* 2H-WSe₂, (0001) plane strained biaxially by -1.5%: HSE03 computed smallest direct gap 2.183 eV [expt.: unstrained WSe2 (P63/mmc): smallest direct gap = 1.62 eV (spectroscopic ellipsometry)]
* w-BN, +1% strain applied along the [11̄00] axis: HSE06@PBE computed smallest direct gap 9.960 eV [expt.: BN (hexagonal layered, P63/mmc): smallest direct gap = 6.36 eV (film, 300 K, photocurrent excitation spectroscopy)]
* ZnSiN₂ (P3m1): GGA-PBE computed smallest direct gap 0.610 eV
* BaCaTi₂O₆ (P4mm): HSEsol computed smallest direct gap 3.912 eV
* HfSi₃O₈ (P4̄): PBE0 computed smallest direct gap 7.332 eV
* MoSeTe (R3m), (0001) plane strained biaxially by +2%: GW (G₀W₀@PBE) computed smallest direct gap 1.540 eV
* BaSrTi₂O₆ (P4mm): LDA computed smallest direct gap 2.013 eV [expt.: BaSrTi2O6 (alloy, Pm-3m): smallest direct gap = 3.96 eV (film, optical transmittance)]
* LaSi₂NbO₈ (I4̄m2), (001) plane strained biaxially by +0.75%: PBE0@PBE computed smallest direct gap 5.110 eV